Calculated properties

According to DD-r2SCANH with spin-orbit coupling, hexagonal RbSrBiO3 (P6_3) has a theoretical energy gap of 5.8 eV.
Experimentally, Sr2GaNbO6 (I4/m) has a band gap of 3.8 eV (powder, diffuse reflectance). At the DD-r2SCANH with spin-orbit coupling level, tetragonal Sr2GaNbO6 (I4/m) shows a theoretical energy gap of 5.8 eV.
According to HSE06, CsVI3 (Pm-3m) has a theoretical energy gap of 3.2 eV.
According to HSE06, LiTe2Cl3 (C2/m) has a theoretical energy gap of 1.3 eV.
According to r²SCAN, hexagonal Y2IrPtP2 (P-6m2) (spin polarisation off) has a theoretical energy gap of 0.0 eV.
According to HSE06, orthorhombic BaCdS2 (Pnma) has a theoretical energy gap of 2.8 eV.
At the evGW0 level, rhombohedral Na5Li3Nb8O24 (R3) shows a theoretical energy gap of 5.3 eV.
According to r2SCAN+rVV10, RbK2Ba2Bi3 (I-42m) has a theoretical energy gap of 0.2 eV.